DFT results

Co5Pt4 (space group I4/mmm) by PET-OMat-S (machine-learned potential) → elastic constant C44 129.8 GPa, Poisson's ratio (Hill average) 0.243, longitudinal speed of sound in a polycrystal 4.264 km/s, transverse speed of sound in a polycrystal 2.484 km/s, elastic Debye temperature 347.8 K
SnMg7 (space group P-6m2) by MACE-MPA-0 (machine-learned potential) → elastic constant C44 15.28 GPa, Poisson's ratio (Hill average) 0.322, longitudinal speed of sound in a polycrystal 4.881 km/s, transverse speed of sound in a polycrystal 2.503 km/s, elastic Debye temperature 293.7 K
C9H7P3 (space group P-1) by rVV10 → theoretical band gap 1.04 eV
Ru3Cr (space group Pm-3m), +1.6% uniaxial deformation along [001] by DFT-r2SCAN → density of states within about 0.2 eV of the Fermi level 1.022 states/eV per atom, mean Fermi velocity 4.560 10⁵ m/s, energy relative to the unstrained cell 3.038 meV/atom, uniaxial stress, positive in tension 4.492 GPa
Pt2W2S6TeSe (space group Cm) by DFT-PBEsol → density of states within about 0.4 eV of the Fermi level 0.355 states/eV per atom
α-SnO (space group P4/nmm), +2.4% uniaxial strain along [110] by r2SCAN+D3(BJ) → volume 17.5 Å³ per atom [measured: unstrained SnO (P4/nmm): volume 18.13 Å³/atom (296 K, diffraction)]
MoW4Ta2 (space group R-3m), +2.4% uniaxial deformation along [0001] by DFT-r2SCAN → density of states within about 0.2 eV of the Fermi level 0.332 states/eV per atom, energy relative to the unstrained cell 6.568 meV/atom, uniaxial stress, positive in tension 5.414 GPa
Rh2CoAs (space group I4/mmm) by DFT-PBEsol → formation energy -0.13 eV per atom
TiPtSi2 (space group Pmmm), -1% uniaxial strain along [010] by DFT-r2SCAN → volume 14.2 Å³ per atom
Ga2Rh4CrAl (space group P4/mmm), at 9 GPa by DFT-HSE06 → density of states within about 0.4 eV of the Fermi level 0.327 states/eV per atom, largest spin moment on one atom 3.280 μB
InAgIrMg (space group P-43m) by AM05 → density of states within about 0.4 eV of the Fermi level 0.371 states/eV per atom
CuPt5P (space group P4/mmm), +2.4% uniaxial deformation along [100] by DFT-PBEsol → volume 14.6 Å³ per atom